First-principles data

DFT-r2SCAN run on RuNdSi (P4/nmm, No. 129) (remark: 4f levels left out) finished: calculated band gap = 0.00 eV
r2SCAN+rVV10 run on AgCs (R-3m, No. 166) finished: calculated band gap = 0.00 eV
r2SCAN+rVV10 run on PdInCl7 (C2/m) finished: calculated band gap = 0.44 eV
DFT-r2SCAN run on GaNiLuGe2 (Cmmm, No. 65) finished: calculated band gap = 0.00 eV
DFT-HSE06 run on BaCeN2 (P63/mmc) finished: calculated band gap = 1.49 eV
DFT-HSE06 run on 2H-tin disulfide (P-3m1, No. 164) finished: calculated band gap = 2.11 eV [experimental value: band gap 2.3 eV (hexagonal)]
HSE06+D3 run on HgSeSO7 (P21/c) finished: calculated band gap = 3.88 eV
DFT-PBE run on In3Lu5 (P6_3/mcm, No. 193) finished: calculated band gap = 0.00 eV
r2SCAN+D4 run on ZnSbO2Br (Cmcm, No. 63) finished: calculated band gap = 2.62 eV
DFT (LDA) run on Ti2Mo5S13 (R3) finished: calculated band gap = 0.00 eV
r2SCAN+rVV10 run on Lu2CBr2 (R-3m, No. 166) finished: calculated band gap = 1.11 eV
DD-r2SCANH with spin-orbit coupling run on defect chalcopyrite cadmium gallium selenide (I-4, No. 82) finished: calculated band gap = 2.72 eV [experimental value: band gap 2.43 eV]
DFT-r2SCAN run on ScHfF7 (P42mc) finished: calculated band gap = 6.25 eV
DFT-r2SCAN run on Ga3ZnRh2Er2 (Cm, No. 8) (remark: 4f levels left out) finished: calculated band gap = 0.00 eV
DFT-r2SCAN run on rubidium orthovanadate (P2_1/m, No. 11) finished: calculated band gap = 4.32 eV
DFT-r2SCAN run on beta-cadmium orthotellurate finished: calculated band gap = 1.39 eV